Calculated properties

crystal & symmetry & case & observed & method & remark & result \\
\hline
Cu2Mg3O4Cl2 & I4/mmm, #139 & - & - & r2SCAN+D3(BJ) & - & volume 12.7 A^3/atom \\
Ti2ZrNbSi4 & Pmmm, #47 & - & - & DFT (PBEsol) & - & electronic density of states near the Fermi level (within about 0.2 eV) 0.541 states/eV per atom \\
GaTiLa2O6 & P4/mmm, #123 & at 5 GPa & - & r2SCAN+rVV10 & doubtful & spin polarization around the Fermi energy 66.94 % \\
VB & Fm-3m, #225 & - & VB (Cmcm): volume 9.16 Å³/atom (295 K, diffraction) & DFT (r2SCAN) & - & volume 9.7 A^3/atom \\
Nb3Sn & Pm-3n & on the lattice of Nb3Ge & - & SCAN & - & electronic density of states near the Fermi level (within about 0.2 eV) 1.279 states/eV per atom \\
ZnHgCdTe3 & Cc, #9 & - & - & DFT (PBE) & doubtful: the gap is so narrow that the bands may be inverted & electron effective mass 0.02 m_0 \\
Al4GeO8 & C2/m, #12 & on the lattice of Ga4GeO8 & - & HSE06@PBE & - & calculated VBM–CBM gap 4.91 eV \\
SrSeO4 & F-43m, #216 & - & SrSeO4 (P21/c): volume 14.52 Å³/atom (diffraction) & revPBE+D3(BJ) & - & volume 18.1 A^3/atom \\
PbCo2CO & Fmmm & - & - & PET-OMat-S (machine-learned potential) & doubtful: it relaxed to a cell whose proportions differ from the given one's by over 8%; without LO-TO splitting & maximum zone-center phonon frequency (no LO-TO splitting) 851 cm^-1 \\
Ga4PbSi & R3m & +2% uniaxial strain along [0001] & - & RPBE & - & electronic density of states near the Fermi level (within about 0.2 eV) 0.426 states/eV per atom \\
Cr2NiFe3O8 & C2/m, #12 & - & - & PBE+U & - & magnetization M 0.29 μB per atom \\
CdSiO3 & Imm2, #44 & - & CdSiO3 (P21/c): volume 12.62 Å³/atom (293 K, diffraction) & SevenNet-0 (machine-learned potential) & - & volume 10.1 A^3/atom \\
GeCuTe2 & P4/mmm & - & - & DFT (PBE) & - & calculated VBM–CBM gap 0.00 eV \\
AgTaO3 & Pm-3m & - & - & GW (G0W0@PBE) & - & calculated VBM–CBM gap 2.58 eV \\
Pb2SeS & - & freestanding sheet & - & HSEsol & - & calculated smallest valence-to-conduction band gap at the same k-point 1.814 eV \\
SnMgO3 & Pm-3m, #221 & - & - & DFT (PBEsol) & - & density ρ 5.028 g/cm3; mean distance to the closest neighbouring atom 2.155 Å; a-axis lattice constant 3.981 Å; mean distance between the magnesium site and the 12 closest atoms 2.815 Å \\